β-KSbP2Se6 (P21): calculated and measured properties

Volume. Calculations give 29.98 Å³/atom with PBE. In the lab it is 27.52 Å³/atom (diffraction).